First-principles data

- TiHf3N4 (Pmmm), substitutional Nb on the Hf site (site 1 of 2), 1-in-12 replacement: optB88-vdW density of states within about 0.4 eV of the Fermi level 0.338 states/eV per atom
- Si2CGe (P3m1): PBEsol density of states within about 0.4 eV of the Fermi level 0.183 states/eV per atom
- C15 Zn2Mg: PBE density of states within about 0.4 eV of the Fermi level 0.296 states/eV per atom
- TaSn3Se8, Sb substituting for Sn (site 1 of 2) in a sheet, 1 in 6: r2SCAN+rVV10 density of states within about 0.4 eV of the Fermi level 0.163 states/eV per atom
- Ti3WSi8 (C2), In substituting for Si (next to 2 Si and 4 Ti), 1 in 24: PBEsol density of states within about 0.4 eV of the Fermi level 0.394 states/eV per atom
- AlB2 (P6/mmm): PBEsol (remark: doubtful) density of states within about 0.4 eV of the Fermi level 0.108 states/eV per atom
- filled skutterudite Os4LaAs12, neutral Os on the As site, simulation box of 34 atoms: PBE density of states within about 0.4 eV of the Fermi level 0.225 states/eV per atom
- HfTiW4 (F-43m), neutral W-on-Hf antisite, 24-atom cell: PBE density of states within about 0.4 eV of the Fermi level 0.527 states/eV per atom
- NiPtIr2Si4 (Pm), substitutional Sb on the Si site (site 2 of 4), 1-in-16 replacement: PBE+rVV10L density of states within about 0.4 eV of the Fermi level 0.266 states/eV per atom
- Ni2Sr2SiGe (Pmm2), neutral Ge monovacancy, simulation box of 24 atoms: PBEsol density of states within about 0.4 eV of the Fermi level 0.733 states/eV per atom
- Pb2Ag5O6 (P-31m), substitutional In on the Pb site, 1-in-4 replacement: r2SCAN+SOC density of states within about 0.4 eV of the Fermi level 0.061 states/eV per atom
- WMoS2Te2 (Pm): PBE+D3(BJ) density of states within about 0.4 eV of the Fermi level 0.304 states/eV per atom
- V2H (I41/amd): PBEsol density of states within about 0.4 eV of the Fermi level 0.684 states/eV per atom
- Hf2SSe2Te, substitutional Nb on the Hf site (next to 2 S, 2 Se and 2 Te) in a sheet, 25% Nb doping: r²SCAN density of states within about 0.4 eV of the Fermi level 0.346 states/eV per atom
- MgNSe3 (R-3): r2SCAN+rVV10 density of states within about 0.4 eV of the Fermi level 0.170 states/eV per atom
- NbAs2 (I4/mmm): PBE+D3(BJ) density of states within about 0.4 eV of the Fermi level 0.445 states/eV per atom
- GeCSi10 (Cm): SCAN density of states within about 0.4 eV of the Fermi level 0.051 states/eV per atom
- Ru2LaAs2 (I4/mmm), neutral Ru self-interstitial, simulation box of 25 atoms: r²SCAN density of states within about 0.4 eV of the Fermi level 0.452 states/eV per atom
- fcc Ca (Fm-3m): LDA density of states within about 0.4 eV of the Fermi level 1.119 states/eV per atom, shear modulus (Hill average) 9.92 GPa, Young's modulus (Hill average) 26.02 GPa, elastic constant C11 27.02 GPa, elastic constant C12 20.99 GPa, elastic constant C44 20.73 GPa; vs measured: shear modulus 7.35 GPa, Young's modulus 19.61 GPa (sublimed calcium, Martens mirror extensometer), C11 28 GPa, C12 18.22 GPa (inelastic neutron scattering), C44 16.3 GPa (inelastic neutron scattering)
- ZrCo2Si2 (I4/mmm), neutral Si monovacancy, simulation box of 25 atoms: PBE density of states within about 0.4 eV of the Fermi level 0.717 states/eV per atom
- NbTaSi2C4 (P3m1), neutral Nb on the Si site (site 1 of 2), simulation box of 32 atoms: PBE density of states within about 0.4 eV of the Fermi level 0.359 states/eV per atom
- Al3PtPd3Ge (R3): r²SCAN density of states within about 0.4 eV of the Fermi level 0.211 states/eV per atom
- MoWN2 (P63/mmc), neutral N self-interstitial, simulation box of 32 atoms: PBE (remark: doubtful: the average over energy may be far from the value at the Fermi level itself, and can even change the other way) density of states within about 0.4 eV of the Fermi level 0.365 states/eV per atom
- TaNbCN (P3m1), neutral N vacancy, 36-atom cell: r²SCAN density of states within about 0.4 eV of the Fermi level 0.464 states/eV per atom